Task: estimate the mBEEF result for intermetallic La3Mg2Ga (P-3m1) (on the lattice of La3In2Ga).
Answer: density of states within about 0.2 eV of the Fermi level 0.955 states/eV per atom

Task: estimate the GGA-PBEsol result for Au2SnSTe2 (P3m1) (on the lattice of In2SnSTe2) (remark: doubtful: a control may not isolate what it is meant to, or may not be quite as described).
Answer: density of states within about 0.2 eV of the Fermi level 0.551 states/eV per atom

Task: estimate the AM05 result for TaHfMo2P4 (tantalum hafnium molybdenum phosphide) (Amm2) (on the lattice of TaNbMo2P4).
Answer: density of states within about 0.2 eV of the Fermi level 0.288 states/eV per atom

Q: What does r²SCAN+rVV10 give for intermetallic Nb2RuNi (P4/mmm) (on the lattice of W2RuNi)?
A: The density of states within about 0.2 eV of the Fermi level is 0.762 states/eV per atom, the mean Fermi velocity is 5.783 10⁵ m/s and the largest spin moment on one atom is 0.000 μB.

Q: What does rVV10 give for Zr2TiSSe5 (Cm) (at 0.5 GPa)?
A: The density of states within about 0.2 eV of the Fermi level is 0.133 states/eV per atom.

Task: estimate the HSE result for intermetallic MgTiGa2 (P4/mmm) (-0.8% uniaxial strain along [001]).
Answer: density of states within about 0.2 eV of the Fermi level 0.276 states/eV per atom, mean Fermi velocity 6.926 10⁵ m/s, energy relative to the unstrained cell 0.418 meV/atom and uniaxial stress, positive in tension -1.160 GPa

Task: estimate the HSE result for Mg2Rh3In (Cmmm) (-0.75% uniaxial strain along [100]).
Answer: density of states within about 0.2 eV of the Fermi level 0.315 states/eV per atom, energy relative to the unstrained cell 0.496 meV/atom and uniaxial stress, positive in tension -1.462 GPa

Task: estimate the r²SCAN result for Zr4SbC2As (P-6m2) (remark: doubtful: the average over energy may be far from the value at the Fermi level itself, and can even change the other way).
Answer: density of states within about 0.2 eV of the Fermi level 0.515 states/eV per atom

Q: What does WC give for MnCu4In (F-43m)?
A: The density of states within about 0.2 eV of the Fermi level is 0.314 states/eV per atom, the spin polarisation near the Fermi level is 37.19 % and the largest spin moment on one atom is 3.977 μB.
Measurements on MnCu4In (P63mc) find an ordered moment of 4.5 μB (for Mn, at 22 K, by neutron diffraction).

Task: estimate the r²SCAN result for Ta5Cr (P4/mmm).
Answer: density of states within about 0.2 eV of the Fermi level 1.232 states/eV per atom

Q: What does GGA-PBEsol give for intermetallic Rh4NiAu (P4/mmm)?
A: The density of states within about 0.2 eV of the Fermi level is 1.654 states/eV per atom, the shear modulus (Hill average) is 107.9 GPa, the Young's modulus (Hill average) is 283.2 GPa, the elastic constant C11 is 419.4 GPa, the elastic constant C12 is 154.6 GPa and the elastic constant C13 is 202.3 GPa.

Task: estimate the GGA-PBEsol result for NiCoO2 (nickel cobalt oxide) (R-3m) (+3.6% biaxial strain in the (0001) plane).
Answer: density of states within about 0.2 eV of the Fermi level 0.469 states/eV per atom, mean Fermi velocity 2.202 10⁵ m/s, energy relative to the unstrained cell 22.44 meV/atom and mean in-plane stress, positive in tension 10.17 GPa

Q: What does HISS+SOC give for intermetallic WPtCu (P4/nmm) (-2% biaxial strain in the (110) plane)?
A: The density of states within about 0.2 eV of the Fermi level is 0.277 states/eV per atom, the energy relative to the unstrained cell is 9.789 meV/atom and the mean in-plane stress, positive in tension is -5.901 GPa.

Task: estimate the PBEsol+SOC result for intermetallic LaYCuZn (F-43m).
Answer: density of states within about 0.2 eV of the Fermi level 0.988 states/eV per atom, mean Fermi velocity 3.139 10⁵ m/s, shear modulus (Hill average) 27.06 GPa, Young's modulus (Hill average) 71.00 GPa, elastic constant C11 90.25 GPa and elastic constant C12 49.33 GPa

Task: estimate the r²SCAN+rVV10 result for intermetallic Mg2CoZn2Ag (C2/m).
Answer: density of states within about 0.2 eV of the Fermi level 0.407 states/eV per atom

Q: What does r²SCAN give for SrTlB2O6 (R-3)?
A: The density of states within about 0.2 eV of the Fermi level is 0.482 states/eV per atom.